Calculated properties

Formula; Symmetry; Case; Method; Remark; Result; measured
Ga4Al4As6BiSb; No. 6; -; r²SCAN; -; alloy formation enthalpy from the R3m parent compounds Ga2Al2As3Sb and Ga2Al2As3Bi 0.726 meV atom⁻¹; -
Hf5NbAl2C4; No. 156; neutral point defect C_i, 36 atoms per supercell, pure elements as reference; PET-OMat-S (machine-learned potential); -; ΔEf 0.44 eV; -
Y8GeTe3Se3; No. 166; point defect I_Te, 1/6 substitution; r²SCAN+D3(BJ); doubtful: it includes the strain energy of another functional's geometry; substitution energy E_sub 1.08 eV; -
TiTa3; No. 123; neutral point defect v_Ti, Ti-rich environment, 32 atoms per supercell; PBEsol; -; ΔEf 2.34 eV; -
Ag5InSn; No. 15; -; PBEsol; -; density of states N(E) averaged over approximately EF ± 0.4 eV 0.252 states/eV per atom; -
Sc2NiCu6; No. 12; -; MACE-MPA-0 (machine-learned potential); -; ΔHf -0.17 eV per atom; -
AgRa2ReS4O2; No. 139; -; OFR2; -; volume per atom 21.6 A^3/atom; -
Ag2SO3; P21/c; (001) surface, 9.4 Å film; PBEsol; -; conduction band minimum below the vacuum level 3.41 eV; -
W2Mo(110); No. 139; film thickness 11.1 Å; r²SCAN+SOC; -; density of states N(E) averaged over approximately EF ± 0.2 eV 0.690 states/eV per atom; -
Cd3Hg2ZnTe6; No. 6; neutral point defect Cd_Te (site 1 of 6), cell size N_atoms = 24; r²SCAN; -; "average outward movement of the atoms coordinating the defect site -0.091 angstrom; largest displacement of a host atom 1.901 angstrom"; -
ZnN6; No. 5; -; r²SCAN; -; mean nearest-neighbour (NN) distance of zinc for a coordination number of 4 1.996 angstrom; -
YbCr2Si2(100); No. 139; film thickness 3.7 Å; PBEsol; -; maximum site-projected spin moment 0.000 μ_B; -
VPdAu; I4mm; (110) surface, 5.8 Å film; r²SCAN; -; surface formation energy 1.68 J m-2; -
RhPd5Au3; No. 44; -; MACE-MPA-0 (machine-learned potential); -; volume per atom 16.2 A^3/atom; -
CuBO2(110); No. 122; film thickness 15.2 Å; TASK; -; ionization energy 4.14 eV; -
YScAl2O6; No. 31; -; SevenNet-0 (machine-learned potential); -; bulk elastic modulus 198 GPa; -
Ba3LaAg4; No. 123; neutral point defect La_i, cell size N_atoms = 32; r²SCAN+rVV10; -; density of states N(E) averaged over approximately EF ± 0.4 eV 0.792 states/eV per atom; -
Sr2NiTaO6; No. 87; neutral point defect Ta_Sr, cell size N_atoms = 40; r²SCAN; -; "density of states N(E) averaged over approximately EF ± 0.4 eV 0.165 states/eV per atom; spin polarization P close to the Fermi level 42.46 %; net spin magnetic moment per cell 7 μ_B; maximum site-projected spin moment 1.515 μ_B"; -
LiSnBr3; No. 36; freestanding sheet, 2L; LDA; -; electron effective mass m* 0.48 m₀; -
CoTiO3; R-3; (0001) surface, 9.2 Å film; r²SCAN; -; "density of states N(E) averaged over approximately EF ± 0.2 eV 0.461 states/eV per atom; spin polarization P close to the Fermi level -100 %; maximum site-projected spin moment 2.655 μ_B"; -
GeSiCSn; No. 24; point defect B_C, 1/8 substitution; SevenNet-0 (machine-learned potential); -; substitution energy E_sub -0.72 eV; -
TiMo5Ir2; P-4m2; neutral Mo vacancy (next to 2 Ti), 32-atom cell; r²SCAN; -; density of states N(E) averaged over approximately EF ± 0.4 eV 0.946 states/eV per atom; -
lanthanum niobate; No. 13; neutral point defect Cu_i, cell size N_atoms = 24; HSE06; doubtful: a missing or small moment may come from starting with too little spin, or none; "theoretical width of the largest electronic gap close to EF 3.011 eV; theoretical electronic gap between occupied and empty levels 0.000 eV; net spin magnetic moment per cell 0.000 μ_B; maximum site-projected spin moment 0.000 μ_B"; LaNbO4 (C2/c): optical gap 4.35 eV (from a fit that allows for excitons, at an unstated temperature, by diffuse reflectance, on a powder)
Ti2VMo2; R-3m; (0001) surface, 18.0 Å film; GAM; doubtful: it includes the strain energy of another functional's geometry; surface formation energy 2.96 J m-2; -
Cd4Hg2Se5Te; P3m1; Zn substituting for Cd (site 4 of 4), 1 in 16; r²SCAN; -; "cell parameter a 4.384 angstrom; cell parameter along the c axis 21.51 angstrom; doped-site bond distance d_avg, averaged over the 4 nearest neighbours 2.510 angstrom; volumetric strain based on volume per atom -0.962 %"; -
Ti2IrSi2; No. 12; -; r²SCAN; -; density of states N(E) averaged over approximately EF ± 0.2 eV 0.625 states/eV per atom; -
hafnium germanate(100); No. 113; film thickness 4.6 Å; HSE06; -; "average nearest-neighbor distance ⟨dNN⟩ 1.841 angstrom; distance between the top and bottom atomic planes of the slab 4.269 angstrom; minimum nearest-neighbour distance 1.783 angstrom"; -
NbNiAl2; No. 123; point defect Cd_Al, 1/16 substitution; LDA; -; density of states N(E) averaged over approximately EF ± 0.4 eV 0.416 states/eV per atom; -
MgHg2Zn2Se5; I-4m2; -; optB86b-vdW; -; "theoretical width of the largest electronic gap close to EF 0.345 eV; theoretical electronic gap between occupied and empty levels 0.345 eV"; -
Pd3NiSi4; No. 6; neutral point defect v_Pd (site 3 of 3), cell size N_atoms = 32; MGGAC; -; density of states N(E) averaged over approximately EF ± 0.4 eV 0.271 states/eV per atom; -
BaMg2S3(010); No. 71; film thickness 7.7 Å; HSE06; -; "average nearest-neighbor distance ⟨dNN⟩ 2.584 angstrom; distance between the top and bottom atomic planes of the slab 5.471 angstrom; minimum nearest-neighbour distance 2.422 angstrom"; -
V3C2; R-3c; -; PBEsol; -; density of states N(E) averaged over approximately EF ± 0.4 eV 0.573 states/eV per atom; -